Simulation summary

According to r²SCAN, AuAgY2Ca2Te6 in No. 38 (+2% biaxial strain in the (001) plane) has a lattice constant a of 11.66 Å, a lattice constant b of 4.389 Å, a lattice constant c of 14.25 Å, a density of 6.051 g/cm³, a mean distance to the nearest neighbour of 2.914 Å and a shortest distance from Te to its first shell of neighbours of 2.740 Å.

According to HSE06+D3, tetrafluoroethylene (C2F4) in No. 14 (at 1 GPa) has a lattice constant a of 4.397 Å, a lattice constant b of 5.969 Å, a lattice constant c of 6.170 Å, a density of 2.337 g/cm³, a mean distance to the nearest neighbour of 1.316 Å and a shortest distance from F to its first shell of neighbours of 1.317 Å.

At the r²SCAN level, ordered Sn0.4Ge0.2Si0.4 in No. 166 (-0.8% biaxial strain in the (0001) plane) shows a lattice constant a of 4.149 Å, a lattice constant c of 52.11 Å, a density of 4.698 g/cm³, a mean distance to the nearest neighbour of 2.492 Å, a shortest distance from Sn to its first shell of neighbours of 2.587 Å and a longest distance from Sn to its first shell of neighbours of 2.828 Å.

According to r²SCAN, loellingite iron diarsenide (at 8 GPa) has a lattice constant a of 5.188 Å, a lattice constant b of 5.874 Å, a lattice constant c of 2.813 Å, a density of 7.970 g/cm³, a mean distance to the nearest neighbour of 2.319 Å and a shortest distance from Fe to its first shell of neighbours of 2.319 Å. Measurements on FeAs2 (Pnnm) find a = 5.301, b = 5.986, c = 2.882 Å (powder, on the paper's own axes). Measurements on FeAs2 (loellingite, Pnnm) at ambient pressure find a density of 7.4 g/cm³.

According to r²SCAN, ordered PbSe0.75Te0.25 in No. 65 has a lattice constant a of 8.859 Å, a lattice constant b of 12.55 Å, a lattice constant c of 4.434 Å, a density of 8.041 g/cm³ and a mean distance to the nearest neighbour of 3.102 Å.

At the r²SCAN level, Hf2Mo intermetallic in No. 63 (+2% uniaxial strain along [010]) shows a lattice constant a of 3.360 Å, a lattice constant b of 14.51 Å, a lattice constant c of 4.896 Å, a density of 12.61 g/cm³, a mean distance to the nearest neighbour of 2.743 Å and a shortest distance from Mo to its first shell of neighbours of 2.720 Å.

At the r²SCAN level, PbSi4C in No. 44 (-2.4% uniaxial strain along [010]) (remark: doubtful: the k-mesh, or the interpolation on it, may be too coarse) shows a lattice constant a of 3.473 Å, a lattice constant c of 17.32 Å, a shortest distance from C to its first shell of neighbours of 1.965 Å and a longest distance from C to its first shell of neighbours of 1.965 Å.

According to r²SCAN, SrCa5P3At3 in Cm (at 6 GPa) has a lattice constant a of 7.294 Å, a lattice constant b of 12.63 Å, a lattice constant c of 7.648 Å, a density of 5.025 g/cm³, a mean distance to the nearest neighbour of 2.896 Å and a shortest distance from P to its first shell of neighbours of 2.754 Å.

At the r²SCAN level, AlKSiO4 in No. 82 shows a lattice constant a of 5.323 Å, a lattice constant c of 7.594 Å, a density of 2.442 g/cm³, a mean distance to the nearest neighbour of 1.803 Å, a shortest distance from O to its first shell of neighbours of 1.618 Å and a longest distance from O to its first shell of neighbours of 1.744 Å. When AlKSiO4 (kaliophilite) is measured, the density is 2.65 g/cm³ (X-ray density).

At the r²SCAN level, strontium gold zinc silicide (Sr2Au2ZnSi5) in No. 38 (+1% uniaxial strain along [100]) shows a lattice constant a of 6.338 Å, a lattice constant b of 6.181 Å, a lattice constant c of 10.11 Å, a density of 6.500 g/cm³, a mean distance to the nearest neighbour of 2.677 Å and a shortest distance from Zn to its first shell of neighbours of 2.597 Å.

According to r²SCAN+rVV10, strontium lead bromide (SrPbBr4) in No. 12 has a lattice constant a of 14.60 Å, a lattice constant b of 4.474 Å, a lattice constant c of 7.766 Å, a density of 4.744 g/cm³, a mean distance to the nearest neighbour of 3.039 Å and a mean distance from Sr to its 6 nearest neighbours of 3.046 Å.

At the HSE level, GeCu2O4 in No. 15 (-1.2% uniaxial strain along [100]) shows a lattice constant a of 7.821 Å, a lattice constant b of 7.822 Å, a lattice constant c of 10.07 Å, a density of 5.688 g/cm³, a mean distance to the nearest neighbour of 1.811 Å and a shortest distance from Cu to its first shell of neighbours of 1.930 Å.

According to rVV10, GeO in P4/nmm (remark: doubtful) has a lattice constant a of 3.271 Å and a mean distance from the O site to its 6 nearest neighbours of 2.353 Å.

At the r²SCAN level, Cu2ScInO2Te2 in No. 99 (at 10 GPa) shows a lattice constant a of 3.743 Å, a lattice constant c of 9.054 Å, a density of 7.515 g/cm³, a mean distance to the nearest neighbour of 2.332 Å, a shortest distance from Te to its first shell of neighbours of 2.555 Å and a longest distance from Te to its first shell of neighbours of 2.597 Å.

At the r²SCAN level, ordered Sn0.5Ge0.5O2 in No. 31 shows a lattice constant a of 3.049 Å, a lattice constant b of 9.204 Å, a lattice constant c of 4.562 Å, a density of 6.625 g/cm³ and a mean distance to the nearest neighbour of 1.933 Å.

At the r²SCAN level, strontium lead oxide (Sr3PbO4) in No. 38 (+1.5% biaxial strain in the (100) plane) shows a lattice constant a of 5.097 Å, a lattice constant b of 7.518 Å, a lattice constant c of 7.424 Å, a density of 6.234 g/cm³, a mean distance to the nearest neighbour of 2.451 Å and a shortest distance from Pb to its first shell of neighbours of 2.275 Å.